First-principles data

formula  symmetry  system  expt.  theory  remark  result
RbN3  P4/mmm  -  RbN3 (I4/mcm): highest zone-centre phonon 2008 cm⁻¹ (infrared)  PET-OMAD-S (machine-learned potential)  without LO-TO splitting  highest phonon wavenumber at q = 0 (without LO–TO splitting) 2132 1/cm
α-trizinc diphosphide  P42/nmc, #137  -  volume 18.59 Å³/atom (diffraction)  DFT (PBE)  -  average volume per atom 18.8 Å³ per atom
cubic AgCuCoSn  F-43m, #216  at 5 GPa  -  DFT (PBEsol)  doubtful  largest single-site spin moment (m_max) 0.002 Bohr magnetons
rhombohedral V5CN4  R-3m, #166  at 3 GPa  -  PET-MAD-S 1.6 (machine-learned potential)  -  average volume per atom 8.6 Å³ per atom
orthorhombic TiC3O8  Cmmm, #65  -  -  DFT (PBEsol)  -  average volume per atom 8.7 Å³ per atom
MnFe2Pd4Co5  Pmm2  -  -  TPSS  -  net magnetization 1.59 Bohr magnetons per atom
spinel CuCrTiS4  Imma, #74  -  -  DFT (PBEsol)  -  average volume per atom 16.8 Å³ per atom
cubic lithium hydride  Fm-3m, #225  -  a = 4.069 Å (rock-salt, single crystal, 298 K, deuteride, 7LiD isotopic composition, x-ray diffraction), density 0.77 g/cm³ (rock salt, X-ray density)  DFT (PBEsol)  -  lattice parameter a 3.973 Å; mass density 0.842 g cm⁻³; mean nearest-neighbor separation 1.986 Å; minimum distance from H to its nearest neighbors 1.986 Å; d_max from H to its first coordination shell 1.986 Å